{"formula": "rhombohedral GeSi₁₁", "sg": "R3", "xc": "r2SCAN", "bulk elastic modulus [GPa]": 95}
{"formula": "Pt2Ni2SiGe3", "sg": "Pm", "xc": "MACE-MPA-0 (machine-learned potential)", "bulk elastic modulus [GPa]": 134}
{"formula": "orthorhombic Co₄HfTiSi₄", "sg": "Cmmm", "xc": "PET-OMat-S (machine-learned potential)", "bulk elastic modulus [GPa]": 180}
{"formula": "cubic Mg₂ZrO₄", "sg": "Fd3̄m", "xc": "PBE", "bulk elastic modulus [GPa]": 142}
{"formula": "ZrSnSe4", "sg": "P2/m", "xc": "LDA", "bulk elastic modulus [GPa]": 38}
{"formula": "orthorhombic CdZnSb₄", "sg": "F222", "xc": "PBE", "bulk elastic modulus [GPa]": 31}
{"formula": "orthorhombic Ru₃Cu₂NiAl₆", "sg": "Cmmm", "xc": "PET-OMat-S (machine-learned potential)", "bulk elastic modulus [GPa]": 159}
{"formula": "monoclinic Hf₃SiSe₈", "sg": "C2/m", "xc": "PET-MAD-S 1.6 (machine-learned potential)", "bulk elastic modulus [GPa]": 63}
{"formula": "Cu2BrI", "sg": "R3m", "xc": "PET-OMat-S (machine-learned potential)", "bulk elastic modulus [GPa]": 41}
{"formula": "MgCdZn4O6", "sg": "P3m1", "xc": "MACE-MPA-0 (machine-learned potential)", "bulk elastic modulus [GPa]": 115}
{"formula": "orthorhombic Cd₄STe₃", "sg": "Pmm2", "case": "at the lattice parameters of Hg₄STe₃", "xc": "SevenNet-l3i5 (machine-learned potential)", "bulk elastic modulus [GPa]": 34}
{"formula": "cubic Li₃SrAlTe₄", "sg": "P4̄3m", "xc": "SevenNet-0+D3(BJ) (machine-learned potential)", "bulk elastic modulus [GPa]": 26}
{"formula": "tetragonal CuMnO₂", "sg": "P4/mmm", "xc": "CHGNet 0.3.0 (machine-learned potential)", "bulk elastic modulus [GPa]": 135, "lab value": "CuMnO2 (monoclinic distorted delafossite, C2/m): bulk modulus 116 GPa (powder, synchrotron XRD in diamond anvil cell)"}
{"formula": "rhombohedral InGaAl₂O₆", "sg": "R3", "xc": "MACE-MPA-0+D3(BJ) (machine-learned potential)", "bulk elastic modulus [GPa]": 207}
{"formula": "Mg2AsH", "sg": "P4/mmm", "xc": "PET-OMAD-S (machine-learned potential)", "bulk elastic modulus [GPa]": 57}
{"formula": "Mo", "xc": "r2SCAN", "bulk elastic modulus [GPa]": 275, "lab value": "bulk modulus 272.5 GPa (300 K)"}
{"formula": "trigonal HfTiNbN₃", "sg": "P3m1", "xc": "SevenNet-l3i5 (machine-learned potential)", "bulk elastic modulus [GPa]": 239}
{"formula": "rhombohedral CsO₃Cl", "sg": "R3m", "xc": "r2SCAN", "bulk elastic modulus [GPa]": 18}
{"formula": "NaCl-type SnSe", "xc": "PBEsol", "bulk elastic modulus [GPa]": 56, "lab value": "SnSe (alpha-SnSe, GeS type, orthorhombic Pnma): bulk modulus 31.1 GPa (synchrotron powder XRD in DAC)"}
{"formula": "trigonal In₃PAs₂", "sg": "P3m1", "xc": "PBEsol", "bulk elastic modulus [GPa]": 59}
{"formula": "CaZn3O4", "sg": "Pm", "xc": "rigid-ion Morse (force field)", "bulk elastic modulus [GPa]": 119}
{"formula": "rhombohedral MgZn₄O₅", "sg": "R3m", "xc": "rigid-ion Morse (force field)", "bulk elastic modulus [GPa]": 145}
{"formula": "Ba2CaMoO6", "sg": "Fm-3m", "xc": "PBEsol", "bulk elastic modulus [GPa]": 123}
{"formula": "monoclinic Fe₃NiSb₄", "sg": "P2/m", "xc": "SevenNet-l3i5 (machine-learned potential)", "bulk elastic modulus [GPa]": 116}
{"formula": "monoclinic MnFe₃", "sg": "P2/m", "xc": "PET-OMat-S (machine-learned potential)", "bulk elastic modulus [GPa]": 172}
{"formula": "tetragonal BaMgAsCl", "sg": "P4/nmm", "xc": "MACE-MPA-0 (machine-learned potential)", "bulk elastic modulus [GPa]": 36}
{"formula": "orthorhombic Sn₃Ge₃Si₂", "sg": "Pmm2", "xc": "PBEsol", "bulk elastic modulus [GPa]": 60}
{"formula": "monoclinic Fe₃Co₄Ni₅", "sg": "P2/m", "xc": "MEAM (force field)", "bulk elastic modulus [GPa]": 203}
{"formula": "hexagonal ZrC", "sg": "P6₃/mmc", "xc": "RPBE", "bulk elastic modulus [GPa]": 211, "lab value": "ZrC (Fm-3m): bulk modulus 206 GPa (298 K)"}
{"formula": "tetragonal MoSiC₂", "sg": "P4̄m2", "xc": "PET-OMat-S (machine-learned potential)", "bulk elastic modulus [GPa]": 208}
{"formula": "CuAu-ordered Ga₂AsP", "xc": "PBEsol", "bulk elastic modulus [GPa]": 77}
{"formula": "cubic VB", "sg": "Fm3̄m", "xc": "LDA", "bulk elastic modulus [GPa]": 261}